Calculated properties

| Crystal | Symmetry | System | Functional | Remark | Highest phonon wavenumber at q = 0 (without LO–TO splitting) [cm^-1] | expt. |
|---|---|---|---|---|---|---|
| HfO2 | P42/nmc | -2% uniaxial strain along [001] | PET-OMAD-S (machine-learned potential) | without LO-TO splitting | 668 | unstrained HfO2 (P21/c): highest zone-centre phonon = 773 cm⁻¹ (Raman scattering) |